Calculated properties

## LiCu2Ga (Fm-3m)
a learned potential, on a structure that the potential relaxed and DFT didn't results
MLIP-relaxed volume (no DFT relaxation): 12.52 Å³/atom
formation energy from a machine-learning potential on its own relaxed structure without DFT relaxation: -0.203 eV/atom
MLIP energy above competing phases (MLIP-relaxed structure, no DFT relaxation): -8 meV atom⁻¹

## Zr5Sn3B (P63/mcm)
r²SCAN results
volume: 20.5 Å³/atom

## NaOsO3 (P21/m)
r²SCAN results
magnetic moment: 0.00 Bohr magnetons per atom

## BaPb2(CO3)2F2 (R-3m)
HSE results
calculated direct band gap: 5.45 eV

## BaAl2Si2 (Cmcm)
r²SCAN results
magnetic moment: 0.00 Bohr magnetons per atom

## CuMnRhO4 (Imma)
r²SCAN results
magnetic moment: 0.43 Bohr magnetons per atom
measured: CuMnRhO4 (spinel, Fd-3m): saturation moment per atom = 0.336 μB (4.2 K)

## ordered ZrBr2.5Cl0.5 (Amm2)
HSE results
calculated direct band gap: 1.07 eV

## KV2O4 (Immm)
r²SCAN+U results
formation enthalpy: -2.39 eV/atom

## Mg2NiTaO6 (R3)
r²SCAN+U results
remark: the magnetic order is undecided
magnetic moment: 0.10 Bohr magnetons per atom

## La3Zn8 (Immm)
GGA-PBE results
formation enthalpy: -0.33 eV/atom

## Rb2CrF6 (I4/mmm)
GGA-PBE results
calculated VBM–CBM gap: 0.17 eV

## AsSeI (C2)
r²SCAN+rVV10 results
volume: 30.0 Å³/atom
measured: AsSeI (P21/c): volume = 30.09 Å³/atom (diffraction)

## CsRbO (P-62m)
r²SCAN+rVV10 results
formation enthalpy: -1.13 eV/atom

## alpha-Mg3Bi2
GGA-PBE results
magnetic moment: 0.00 Bohr magnetons per atom

## FeTi2S5 (Cmcm)
GGA-PBEsol results
formation enthalpy: -1.09 eV/atom

## CrSe (P4/nmm)
LDA results
remark: the magnetic order is undecided
magnetic moment: 0.16 Bohr magnetons per atom

## KAsO3 (R-3)
r²SCAN results
magnetic moment: 0.00 Bohr magnetons per atom

## Mn5CoGa2 (I-42d)
r²SCAN results
largest local moment: 3.63 μ_B
magnetization: 0.25 T
modulus of the electron spin polarization P(E_F): 41 %
energetic preference for ferromagnetism over the lowest-lying alternative ordering: -111 meV per magnetic atom

## K2MoBr4 (P4/mmm)
r²SCAN+U+rVV10 results
largest local moment: 2.86 μ_B
magnetization: 0.00 T
energetic preference for ferromagnetism over the lowest-lying alternative ordering: -68 meV per magnetic atom

## CmPtAl (Pnma)
GGA-PBE results
D_calc: 12.70 g/cm³
atomisation energy per atom: 5.07 eV/atom
DOS(E_F): 0.62 per eV per atom

## Rb3Mn4F12 (Im-3m)
r²SCAN results
largest local moment: 4.06 μ_B
magnetization: 0.78 T
modulus of the electron spin polarization P(E_F): 100 %
energetic preference for ferromagnetism over the lowest-lying alternative ordering: 12 meV per magnetic atom

## KRhSn (P213)
r²SCAN results
volume: 29.4 Å³/atom

## Cs2RbHgF5 (Amm2)
r²SCAN results
calculated direct band gap: 3.53 eV

## hexagonal SrCoO3
r²SCAN+U results
D_calc: 5.43 g/cm³
measured: SrCoO3 (perovskite, Pm-3m): density = 5.605 g/cm³ (from unit-cell volume)